First-principles data

GFN1-xTB (tight binding) predicts that orthorhombic Pb₆SeSTe₄ in #65 has a volume of 28.2 Å³/atom.
PBE+D3(BJ) predicts that monoclinic ordered In₀.₇₅Ga₀.₂₅Te₀.₂₅Se₀.₇₅ in #8 has a volume of 29.4 Å³/atom.
DFT-PBE predicts that tetragonal MgCuO₂ in #141 has a volume of 9.8 Å³/atom.
DFT-PBEsol gives HfTiO4 in Pmc21 a volume of 18.3 Å³/atom.
SevenNet-l3i5 (machine-learned potential) predicts that monoclinic Pb₂SeSO₆ in #6 has a volume of 16.2 Å³/atom.
DFT-PBEsol predicts that cubic LiAg₃I₄ in #215 has a volume of 33.4 Å³/atom.
DFT-PBEsol gives hexagonal Pd₆SiGe₂ in #174 a volume of 14.5 Å³/atom.
PET-OMat-S (machine-learned potential) gives orthorhombic PtSi in Pnma a volume of 15.3 Å³/atom. Experimentally, it has a volume of 14.95 Å³/atom (diffraction).
MACE-MPA-0 (machine-learned potential) predicts that tetragonal ordered Sn₀.₅Ge₀.₅O₂ in #119 has a volume of 12.6 Å³/atom.
DFT-PBE predicts that tetragonal Fe₆AlAsN₂ in #121 has a volume of 10.5 Å³/atom.
EAM (force field) gives orthorhombic ordered W₀.₂₅Mo₀.₇₅ in #71 a volume of 15.8 Å³/atom.
PET-MAD-S 1.6 (machine-learned potential) predicts that trigonal ordered In₀.₅Al₀.₅P₀.₅As₀.₅ in #156 has a volume of 24.3 Å³/atom.